DFT results

Compound & Space group & System & measured & Functional & Remark & Calculated bandgap energy [eV] \\
\hline
scheelite-type barium tungstate & - & - & - & r2SCAN & - & 5.24 \\
beryllium aluminum oxide & Pnma, #62 & single point on the r2SCAN geometry & band gap = 9.0 eV (chrysoberyl, single crystal) & r2SCANh & - & 8.27 \\
pyrochlore yttrium dititanate & - & single point on the r2SCAN geometry & - & HSE06 & - & 4.49 \\
Cs$_{2}$HgSn$_{3}$Se$_{8}$ & P2$_{1}$2$_{1}$2$_{1}$, #19 & - & band gap = 1.96 eV (orthorhombic) & optB88-vdW & - & 0.82 \\
potassium trihydrogen selenite & Pbcn, #60 & r2SCAN+rVV10 optimized structure & optical gap = 4.9 eV (single crystal, 298 K, approximate value, optical absorption edge) & r2SCANh & - & 5.87 \\
KEuPSe$_{4}$ & P2$_{1}$/m, #11 & r2SCAN+rVV10 optimized structure & optical gap = 1.88 eV (at an unstated temperature) & HSE06 & - & 1.55 \\
sillenite-type Bi$_{12}$GeO$_{20}$ & - & - & band gap = 3.25 eV (optical) & HSE06 & - & 3.72 \\
LaVI$_{5}$O$_{16}$ & P2$_{1}$/c, #14 & single point on the r2SCAN geometry & - & TASK & - & 1.40 \\
xenotime yttrium orthophosphate & - & single point on the r2SCAN geometry & optical gap = 8.55 eV (powder, 7 K, exciton peak in VUV luminescence excitation spectrum) & QSGW with the vertex & - & 10.07 \\
aluminum arsenide & - & single point on the r2SCAN geometry & band gap = 2.15 eV (zincblende, 300 K, indirect, excitonic gap, photoluminescence) & HISS & - & 2.39 \\
α-cobalt iodide & - & - & - & HSEsol & - & 2.54 \\
grossite CA2 & - & - & - & BEEF-vdW & - & 4.15 \\
thio-LISICON Li$_{4}$GeS$_{4}$ & - & single point on the r2SCAN geometry & band gap = 4.13 eV (orthorhombic) & HISS & - & 4.09 \\
FeSi-type OsSi & P213 & on the r2SCAN structure & band gap = 0.34 eV (direct) & G₀W₀@HSE06 & - & 0.91 \\
terbium mononitride & Fm$\bar{3}$m, #225 & - & - & PBE & 4f levels left out & 0.00 \\
Li$_{2}$CdGeS$_{4}$ & Pmn2$_{1}$, #31 & single point on the r2SCAN geometry & band gap = 3.1 eV (powder, diffuse reflectance) & G₀W₀@r2SCAN, plus r2SCAN's shift by spin-orbit coupling & - & 4.08 \\
layered LCO & - & geometry: r2SCAN+U & - & HSE06 & - & 4.23 \\
antifluorite K2Se & Fm-3m & - & - & HSEsol & - & 2.99 \\
demicheleite-(Cl) (bismuth sulfide chloride) & - & r2SCAN+rVV10 optimized structure & band gap = 1.89 eV (SbSI type) & HSE06 & it relaxed far from the starting structure & 2.56 \\
Tl$_{2}$CdSnSe$_{4}$ & I$\bar{4}$2m, #121 & r2SCAN+rVV10 optimized structure & band gap = 1.39 eV (optical) & DD-RSH-CAM with spin-orbit coupling & - & 1.01 \\
tetragonal thallium indium diselenide & - & r2SCAN+rVV10 optimized structure & band gap = 1.1 eV & HISS & - & 1.25 \\
AgAsSe$_{2}$ & R$\bar{3}$m, #166 & single point on the r2SCAN geometry & AgAsSe2 (rocksalt (B1), Fm-3m): band gap = 0.9 eV & HLE17 & - & 0.34 \\
CsPbI$_{2}$Br & Pnma, #62 & r2SCAN+rVV10 optimized structure & - & B3LYP & - & 2.81 \\
Ga$_{2}$SnGeS$_{6}$ & Fdd2, #43 & - & - & BEEF-vdW & - & 1.12 \\